formula	symmetry	measured	functional	result
LiGa6Si	R-3m	-	HSE06 hybrid DFT	calculated minimum direct band gap 0.93 eV
thorium tin oxide (Th3SnO8)	P2/c, monoclinic	-	r2SCAN meta-GGA	calculated minimum direct band gap 4.25 eV
Ga2HgCs4SiTe8	Cc, monoclinic	-	HSE06 hybrid DFT	calculated minimum direct band gap 1.30 eV; calculated Eg^SOC 1.17 eV
GaZn2O2N	P6_3mc, hexagonal	-	HSE06 hybrid DFT	calculated minimum direct band gap 2.46 eV; calculated Eg^SOC 2.45 eV; ρ 5.82 g/cm^3; ΔE vs. competing phases 4 meV per atom
lead hafnium oxide (PbHfO3)	R3c, rhombohedral	PbHfO3 (perovskite, Pbam): band gap = 3.4 eV (optical measurement)	r2SCAN meta-GGA	calculated minimum direct band gap 3.48 eV
ordered SnAs1.5P0.5	Imm2, orthorhombic	-	HSE06 hybrid DFT	calculated minimum direct band gap 1.76 eV; ρ 4.91 g/cm^3
MgSiAs2	Pna21	MgSiAs2 (I-42d): band gap = 1.83 eV, optical gap = 1.83 eV (at an unstated temperature)	r2SCANh	calculated minimum direct band gap 2.44 eV; calculated Eg^SOC 2.18 eV; ρ 3.59 g/cm^3; ΔE vs. competing phases -20 meV per atom
Zn6Pd3O12B2	Cmmm, orthorhombic	-	HSE06 hybrid DFT	calculated minimum direct band gap 2.55 eV; ρ 5.49 g/cm^3; ΔE vs. competing phases 82 meV per atom
orthorhombic AgNO3	-	density = 4.352 g/cm³ (given as specific gravity)	HSE06+D3	calculated minimum direct band gap 3.86 eV; ρ 4.34 g/cm^3; ΔE vs. competing phases -84 meV per atom
Cs3YBiSb	Pccm	-	HSE06 hybrid DFT	calculated minimum direct band gap 1.03 eV; calculated Eg^SOC 0.81 eV
AlCuGeSiN4	Pc, monoclinic	-	HSE06 hybrid DFT	calculated minimum direct band gap 3.23 eV
HgGa2S2	P-6m2	-	HSE06 hybrid DFT	calculated minimum direct band gap 1.65 eV